{"formula": "CoAl", "sg": "P3m1", "case": "(11-20) surface, 5.3 Å film", "xc": "DFT (r2SCAN)", "remark": "doubtful", "DOS within ~0.2 eV of EF [states/eV per atom]": 0.457, "DOS spin polarization near EF [%]": -36.57}
{"formula": "corundum-type Ti2O3", "sg": "R-3c", "case": "Sc_Ti center, substituted fraction x = 1/16", "xc": "DFT (r2SCAN)", "DOS within ~0.4 eV of EF [states/eV per atom]": 0.437}
{"formula": "monoclinic Pd2NiTe4 (010)", "sg": "C2/m", "case": "10.2 Å thick film", "xc": "DFT (r2SCAN)", "mean nearest-neighbor separation [Å]": 2.591, "z_max − z_min of the slab's atomic positions [Å]": 8.373, "separation of the closest pair of atoms [Å]": 2.457}
{"formula": "tetragonal Ru2Co4NiPtAl8", "sg": "I4/mmm", "xc": "hybrid DFT (HSE06)", "average volume per atom [Å^3/atom]": 12.2}
{"formula": "chalcopyrite CdSiAs2", "sg": "I-42d", "case": "Y_Cd center, substituted fraction x = 1/8", "xc": "DFT (PBEsol)", "remark": "doubtful", "net spin magnetisation per cell [Bohr magnetons]": 0.236, "largest local magnetic moment (spin contribution) [Bohr magnetons]": 0.036}
{"formula": "orthorhombic Co2Si", "sg": "Pnma", "case": "Cu_Si center, substituted fraction x = 1/8", "xc": "MACE-MPA-0 (machine-learned potential)", "substitution energy E_sub [eV]": 2.53}
{"formula": "cubic K2ScRuO6", "sg": "Fm-3m", "case": "Ba_K center, substituted fraction x = 1/8", "xc": "HISS", "DOS within ~0.4 eV of EF [states/eV per atom]": 0.382}
{"formula": "La3Zn2Ga", "sg": "Cmmm", "case": "neutral La vacancy (next to 4 Ga and 4 Zn), 24-atom cell", "xc": "r²SCAN+SOC", "DOS within ~0.4 eV of EF [states/eV per atom]": 0.950}
{"formula": "tetragonal FePtCu2", "sg": "P4mm", "xc": "DFT (PBEsol)", "polycrystalline P-wave velocity [km s⁻¹]": 4.853, "polycrystalline transverse sound velocity [km s⁻¹]": 2.494, "elastic-constant Debye temperature TD [K]": 359.4}
{"formula": "hexagonal ordered Ta0.5Nb0.5VN2", "sg": "P-6m2", "case": "C_N center (next to 3 Ta and 3 V), substituted fraction x = 1/16", "xc": "OFR2", "DOS within ~0.4 eV of EF [states/eV per atom]": 0.340}
{"formula": "tetragonal Pd6CuBi", "sg": "P4/mmm", "case": "Sb_Bi center, substituted fraction x = 1/4", "xc": "SG4", "remark": "doubtful: it includes the strain energy of another functional's geometry", "substitution energy E_sub [eV]": -0.70}
{"formula": "triclinic GaSeS", "sg": "P1", "case": "V_Se⁰ center (2-fold site), 36-atom supercell", "xc": "vdW-DF2", "computed maximum gap around the Fermi energy [eV]": 0.552, "computed highest occupied to lowest unoccupied eigenvalue gap [eV]": 0.552}
{"formula": "orthorhombic ordered CdS0.875Se0.125", "sg": "Pmm2", "case": "Cd_i⁰ center, 32-atom supercell, elemental reference states", "xc": "DFT (PBEsol)", "E_f [eV]": 2.60}
{"formula": "tetragonal Pt4PdAu (101)", "sg": "P4/mmm", "case": "10.8 Å thick film", "xc": "DFT (PBEsol)", "surface formation energy [J/m2]": 1.90}
{"formula": "tetragonal TiNi4Al5", "sg": "P4/mmm", "case": "Ag_Ni center (site 2 of 2), substituted fraction x = 1/16", "xc": "PET-OMat-S (machine-learned potential)", "substitution energy E_sub [eV]": 1.57}
{"formula": "ZrS2I2", "case": "sheet", "xc": "HISS", "CBM depth below vacuum [eV]": 4.31}
{"formula": "HfTaSe", "sg": "P4/nmm", "case": "sheet, 3 layers", "xc": "HSE03", "work function φ [eV]": 4.00}
{"formula": "trigonal SiP", "sg": "P-3m1", "xc": "r²SCAN+D3(BJ)", "unit-cell parameter a [Å]": 3.524, "length of lattice vector c [Å]": 7.608}
{"formula": "Ta2Si", "sg": "I4/mcm", "case": "Be substituting for Si, 1 in 8", "xc": "r²SCAN+SOC", "remark": "doubtful: it includes the strain energy of another functional's geometry", "substitution energy E_sub [eV]": 0.66}
{"formula": "Pd2AuSn", "sg": "P4/mmm", "xc": "optPBE-vdW", "DOS within ~0.4 eV of EF [states/eV per atom]": 0.516}
{"formula": "monoclinic FeAs4 (110)", "sg": "C2/m", "case": "10.5 Å thick film", "xc": "hybrid DFT (HSE06)", "CBM depth below vacuum [eV]": 4.58}
{"formula": "orthorhombic SrMgZn2F8 (100)", "sg": "Cmmm", "case": "10.1 Å thick film", "xc": "rVV10", "CBM depth below vacuum [eV]": 4.95}
{"formula": "Ti3Mo2", "case": "(0001)-oriented film, ~9 Å slab cut parallel to {111} of the cubic parent structure, with Nb occupying the outermost Ti sites", "xc": "DFT-LDA", "work function φ [eV]": 4.03}
{"formula": "A15 V3Pt", "xc": "r²SCAN+rVV10", "average volume per atom [Å^3/atom]": 13.6, "experimental value": "volume 13.89 Å³/atom (diffraction)"}